We ran MACE-MPA-0 (machine-learned potential) on N2 O1 Ti2 (P-3m1) and found that its minimum optical phonon frequency ω_min at the Γ point (imaginary modes negative) is -105.5 cm^-1.

When Be1 Cd4 S5 (I-4) ((001) biaxial strain, ε = +1.5%) is calculated with r²SCAN, the calculated minimum direct band gap is 1.956 eV.

When Sc8ZrN6 (R-3) is calculated with HSE12s, the calculated E_g is 0.0 eV.

When PbZn5Te6 (P3m1) is calculated with SevenNet-l3i5 (machine-learned potential), the E_form is -0.4 eV/atom.

We ran OFR2 on Ni1 Pt2 Zn1 (I4/mmm) (alternating spin-up and spin-down (110) planes) (remark: doubtful: it includes the strain energy of another functional's geometry) and found that its energy with respect to the ferromagnetically initialized state is -2.62 meV per Ni atom.

When Au4 Ca5 Mg1 (P4/mmm) (uniaxial strain ε = -1.2% along [001]) is calculated with SOGGA, the DOS within ~0.2 eV of E_F is 0.644 states/eV per atom, the elastic strain energy is 0.459 meV per atom and the uniaxial stress σ (positive in tension) is -0.486 GPa.

When Li (P63/mmc) is measured, the volume is 21.34 Å³/atom (78 K, diffraction). We ran SevenNet-l3i5 (machine-learned potential) on hcp Li (P63/mmc) and found that its cell volume per atom is 20 Å³/atom.

When Al1 Ga3 In1 Sb5 (Cm) (uniaxial strain ε = -1.5% along [1-100]) is calculated with PET-MAD-S 1.6 (machine-learned potential), the cell volume per atom is 30 Å³/atom.

We ran r²SCAN on TaAg8 (I4/mmm) (at 6 GPa) and found that its DOS within ~0.2 eV of E_F is 0.370 states/eV per atom.

We ran r2SCAN+rVV10 on Li8 Sn1 (I4/mmm) (remark: doubtful: it includes the strain energy of another functional's geometry) and found that its E_form is -0.2 eV/atom.

We ran GGA-PBEsol on H1 K1 P1 (P1) (uniaxial strain ε = +3% along [100]) and found that its unit-cell edge length a is 5.032 Å, its b-axis length is 5.816 Å, its unit-cell parameter c is 5.926 Å, its mass density is 1.607 g/cm3, its mean nearest-neighbour distance is 1.858 Å and its shortest K–neighbor distance in the first coordination shell is 2.620 Å.

When Al1 Pd2 Pt2 (I4/mmm) (uniaxial strain ε = +2% along [100]) is calculated with GGA-PBEsol, the cell volume per atom is 14 Å³/atom.

We ran GGA-PBEsol on Ge1 S4 Zn3 (Pmm2) and found that its electron band mass is 0.53 m_e.

We ran r²SCAN on In3 Rh4 Sc1 (R-3m) (shear strain of +4.5% between the [1-100] and [0001] directions) and found that its mean nearest-neighbour distance is 2.744 Å, its shortest In–neighbor distance in the first coordination shell is 2.737 Å and its maximum first-shell bond length around indium is 2.833 Å.

When Cs2H2Te (C2/c) is calculated with PET-OMat-S (machine-learned potential), the cell volume per atom is 36 Å³/atom.

We ran GFN1-xTB (tight binding) on Mo2 Se8 Sn1 Zr1 (P2/m) (remark: doubtful: it relaxed to a cell whose proportions differ from the given one's by over 8%) and found that its minimum optical phonon frequency ω_min at the Γ point (imaginary modes negative) is -155.7 cm^-1.